Calculated properties

Co3PtSi4 (cobalt platinum silicide) in No. 146; PET-OMat-S (machine-learned potential); Hill shear modulus: 75.15 GPa; Young's modulus (Voigt–Reuss–Hill average): 201.0 GPa; c11: 306.2 GPa; c12: 154.4 GPa; c13: 146.5 GPa; c33: 348.2 GPa
ordered Ga0.875Al0.125N in No. 8, Si-on-N substitution (Si(N)) (site 2 of 6), substituted fraction x = 1/24; r2SCAN; unit-cell parameter a: 10.47 angstrom; unit-cell parameter b: 6.428 angstrom; lattice constant c: 7.609 angstrom; average distance from the dopant site to its 4 nearest neighbors: 2.248 angstrom; ΔV_atom/V_atom: 3.204 %
Cs4F2ICl in No. 83; PBE (remark: doubtful: it includes the strain energy of another functional's geometry); enthalpy of mixing ΔH_mix from the P4/mbm end members Cs2FI and Cs2FCl: 6.712 meV atom⁻¹
HfTa2C3 (hafnium tantalum carbide) in No. 164, W-on-Ta substitution (W(Ta)), substituted fraction x = 1/8; PBE; unit-cell parameter a: 3.199 angstrom; lattice constant c: 7.815 angstrom; average distance from the dopant site to its 6 nearest neighbors: 2.235 angstrom; ΔV_atom/V_atom: -0.613 %
bismuth indate in No. 155, neutral H interstitial (H(i)), 30-atom supercell, referenced to the pure elements; PBEsol; energy of formation: 1.12 eV
Ti3Co3Ge2Si in No. 143, Ga-on-Ge substitution (Ga(Ge)) (next to 6 Co and 3 Ti), substituted fraction x = 1/6; PBEsol; ΔE_sub: 0.53 eV
Pb3C2Ge in No. 156; PBEsol; unit-cell parameter a: 3.908 angstrom; lattice constant c: 10.11 angstrom; ρ_calc: 8.918 g/cm^3; mean nearest-neighbor separation: 2.359 angstrom; shortest interatomic distance d_min: 2.265 angstrom
wurtzite zinc telluride in No. 186; PBEsol; calculated minimum direct band gap: 1.265 eV [measured: ZnTe (P63mc): band gap 2.3 eV (nanostructure, micro-photoluminescence of single nanowires at room temperature)]
Ti3CrN4 (titanium chromium nitride) in No. 123; r2SCAN; electronic density of states near the Fermi level (within about 0.4 eV): 0.415 states/eV per atom; maximum local spin moment: 2.672 μB
InPbTe2 (indium lead telluride) in No. 123, (110) facet, d_slab = 9.5 Å; LDA; E_vac − EF: 4.63 eV
RbZn4As3 (rubidium zinc arsenide) in No. 123, Cs-on-Rb substitution (Cs(Rb)), substituted fraction x = 1/4; PBEsol+D3 (remark: doubtful: it includes the strain energy of another functional's geometry); ΔE_sub: -0.17 eV
Pb4SeSTe2 in P4/mmm; PBE; average volume per atom: 32.1 A^3/atom
CuGaI4 (copper gallium iodide) in No. 82, neutral Ga antisite on the Cu site (Ga(Cu)), 30-atom supercell, referenced to the pure elements; PET-OMat-S+D3(BJ) (machine-learned potential); energy of formation: 0.32 eV
Y3ScSi6N8O6 in No. 8; r2SCAN (remark: doubtful: it includes the strain energy of another functional's geometry); ΔEf: -2.34 eV per atom
matlockite-type BaFCl; PBEsol; unit-cell parameter a: 4.365 angstrom; lattice constant c: 7.202 angstrom [measured: a = 4.416, c = 7.248 Å (diffraction)]
Li2HfN2 in P-3m1; PBE; average volume per atom: 10.0 A^3/atom
(10-10) Fe2P-type Pt2Ge surface, d_slab = 17.8 Å; PBE; specific surface energy: 1.25 J/m2
K4AgAuBiSb in No. 8; PET-OMat-S+D3(BJ) (machine-learned potential); enthalpy of mixing ΔH_mix from the C2/m end members K4AgAuSb2 and K4AgAuBi2: 1.246 meV atom⁻¹
ε-FeSi in P213, Mn substituting for Fe, 1 in 16; PBEsol; total spin magnetic moment of the cell: 1.002 μB; maximum local spin moment: 0.646 μB
ordered Sn0.25Ge0.75 in No. 156, neutral Sn vacancy (V(Sn)), calculated in a cell of 36 atoms; r2SCAN; electronic density of states near the Fermi level (within about 0.4 eV): 0.185 states/eV per atom
Be3Cd2Zn2Te7 (beryllium cadmium zinc telluride) in No. 160, As-on-Te substitution (As(Te)) (site 1 of 7), with 14.3% arsenic; PBEsol; unit-cell parameter a: 4.146 angstrom; lattice constant c: 73.42 angstrom; average distance from the dopant site to its 4 nearest neighbors: 2.427 angstrom; ΔV_atom/V_atom: -3.828 %
SbGaSe2Te in No. 160, atomically thin sheet, 2 monolayers; PBEsol+D3(BJ) (remark: doubtful); electronic density of states near the Fermi level (within about 0.2 eV): 0.162 states/eV per atom
(100) intermetallic TaW surface in No. 65, d_slab = 9.6 Å; PBEsol; electronic density of states near the Fermi level (within about 0.2 eV): 1.219 states/eV per atom
SrZrO2 (strontium zirconium oxide) in No. 160, (11-20) facet, d_slab = 3.6 Å; MACE-MPA-0 (machine-learned potential); specific surface energy: 0.39 J/m2